PBEsol0 predicts that BaSrHf2O6 in I-42m (+2% biaxial strain in the (110) plane) has a calculated min. direct gap of 5.843 eV.
PET-OMat-S (machine-learned potential) predicts that NbTaNa₂O₆ in P4/mmm ((001) plane strained biaxially by -3%) has a ΔE vs. the undeformed cell of 36.34 meV per atom and an average in-plane stress (tensile positive) of -16.35 GPa.
DFT-PBEsol predicts that Si in C2/m (remark: without LO-TO splitting) has a highest optical phonon frequency at Γ of 532 cm⁻¹. Experimentally, Si (Fd-3m) has a highest zone-centre phonon of 520 cm⁻¹ (Raman scattering).
rev-vdW-DF2 gives PbGeS₂ in Pmc2₁ (uniaxially strained by -1% along [100]) an electron effective mass m* of 0.33 m₀.
DFT-PBEsol predicts that S in C2/m has a D_calc of 3.149 g cm⁻³, a nearest-neighbor distance averaged over all atoms of 2.361 Å, a lattice parameter a of 6.263 Å, a unit-cell edge length b of 3.447 Å, a c-axis length of 4.707 Å and a β (conventional cell) of 93.51 °. As measured, S (orthorhombic, Fddd) has a density of 2.09 g/cm³ (293 K).
DFT-r2SCAN gives Os₂MnBa₄O₁₂ in R3m a net magnetization of 0.16 μ_B/atom.
MACE-MPA-0 (machine-learned potential) predicts that InGa2P2As in Imm2 (-1.2% uniaxial strain along [100]) has an average volume per atom of 23.5 Å³/atom.
PW91 predicts that MoMg₂N₂I in P-6m2 has a density of states N(E) averaged over approximately EF ± 0.2 eV of 0.442 states/eV per atom.
DFT-PBE gives Rb₅Cl₄I in P4/mmm a calculated energy gap of 3.89 eV.
DFT-r2SCAN gives ZnGeP₂ in R3m a density of states N(E) averaged over approximately EF ± 0.2 eV of 0.091 states/eV per atom.
revPBE gives PtBeSe₃ in Cmcm (pressurized to 4 GPa) a density of states N(E) averaged over approximately EF ± 0.2 eV of 0.249 states/eV per atom.
PET-OMat-S (machine-learned potential) gives In₄SbAs₂P in P-42m (remark: without LO-TO splitting) a highest optical phonon frequency at Γ of 267 cm⁻¹.
MACE-MPA-0 (machine-learned potential) predicts that ZnCdSSe in Pmm2 ((100) plane strained biaxially by +2.25%) has an average volume per atom of 25.6 Å³/atom.
DFT-PBE gives Zr2Mo3C3Sn2 in P3m1 (at 3 GPa) a lattice parameter a of 3.332 Å, a c-axis length of 18.43 Å, a D_calc of 6.969 g cm⁻³, a nearest-neighbor distance averaged over all atoms of 2.280 Å, a shortest Zr–neighbor distance in the first coordination shell of 2.807 Å and a longest Zr–neighbour distance in the first coordination sphere of 3.332 Å.
rev-vdW-DF2 predicts that GeF2 in Fm-3m has an energy per atom referenced to the Pnma structure of 140.8 meV per atom.
PW91 gives ZrNiLi₂O₄ in C2/m (uniaxially strained by -1.6% along [010]) an electron effective mass m* of 2.29 m₀.
optB86b-vdW gives MgNaAs in P4/nmm ((001) plane strained biaxially by -1.5%) an average volume per atom of 22.4 Å³/atom. As measured, unstrained MgNaAs (P4/nmm) has a volume of 23.26 Å³/atom (diffraction).
DFT-PBE gives CuSmLaO₄ in I4mm a density of states N(E) averaged over approximately EF ± 0.2 eV of 0.766 states/eV per atom, a spin polarisation of the electronic states near the Fermi level of 87.60 % and a max. atomic spin moment ms of 4.919 μB.
DFT-PBE predicts that HgMn₂Te₃ in I-4m2 (ferromagnetic order) has an average volume per atom of 34.0 Å³/atom.
DFT-PBE gives Sc2MnIr5B2 in P4/mbm a max. atomic spin moment ms of 3.430 μB.
SevenNet-0 (machine-learned potential) predicts that AgCuPdSn in Pm has an E_form of -0.19 eV per atom.
DFT-PBE predicts that PbGeO2Te in I4mm (on the lattice of PbSnO2Te) has a density of states N(E) averaged over approximately EF ± 0.2 eV of 0.558 states/eV per atom.
DFT-PBEsol predicts that NbTiBa₂O₆ in P4/mmm (pressurized to 7.5 GPa) has a density of states N(E) averaged over approximately EF ± 0.2 eV of 0.187 states/eV per atom.
r²SCAN+D3(BJ)-ATM predicts that a sheet of InSbTe2Se (on the lattice of BiSbTe2Se) (remark: doubtful) has an electron affinity of 5.17 eV.